Experiment gives SrSnO3 (Pnma) at ambient pressure a volume of 13.13 Å³/atom (diffraction). Within PET-OMat-S (machine-learned potential), cubic SrSnO3 in Pm-3m, #221 (external pressure of 4 GPa) is found to have a volume of 14 Å^3/atom.
Within PBE+D3, ZnAl in R-3m (+3% biaxial strain in the (0001) plane, other dimensions held) is found to have a calculated bandgap of 0.0 eV.
O6 Pb2 Sb1 Sc1 in Imm2, #44 (-2.4% equibiaxial strain in (100)) was studied in DFT (LDA), where its electron effective mass m* equals 0.32 m₀.
Within PET-OMat-S (machine-learned potential), Pr2SnAu2 in P4/mbm is found to have a formation enthalpy of -0.8 eV atom⁻¹.
Within DFT (PBEsol), Ca1 Cu1 P1 in P63/mmc, #194 (uniaxial [0001] strain of +3%) is found to have an electronic density of states near the Fermi level (within about 0.2 eV) of 0.200 states/eV per atom, a strain energy per atom of 4.423 meV per atom and a uniaxial normal stress (compression negative) of 2.431 GPa.
Mo1 S1 Se3 W1 in P3m1, #156 was studied in PBE+D3(BJ), where its volume equals 19 Å^3/atom.
Within HSE06@PBE, CsKMgSe2 in P-4m2 (at 3 GPa) is found to have a calculated bandgap of 2.7 eV.
AlB7N8 in Cm was studied in GLLB-SC, where its electron effective mass m* equals 1.64 m₀.
Co1 Cu1 Mg14 O16 in P4/mmm, #123 (-1.5% equibiaxial strain in (001)) was studied in DFT (PBEsol) (remark: doubtful), where its electronic density of states near the Fermi level (within about 0.4 eV) equals 0.215 states/eV per atom and its spin polarisation of the electronic states near the Fermi level equals -50.03 %.
Within PET-OMat-S (machine-learned potential), PbSnS2 in R-3m (+1.5% biaxial strain in the (11-20) plane, other dimensions held) is found to have a strain energy per atom of 4.466 meV per atom and an average in-plane stress (σxx + σyy)/2 (tensile > 0) of 1.745 GPa.
Cl2 Ni1 in R-3m, #166 (cell parameters taken from NiBr2) was studied in rev-vdW-DF2, where its mean nearest-neighbor separation equals 2.448 Å and its mean distance between the chlorine site and the 3 closest atoms equals 2.448 Å.
HfZrVRe3 in P63mc was studied in LAK, where its electronic density of states near the Fermi level (within about 0.4 eV) equals 0.624 states/eV per atom.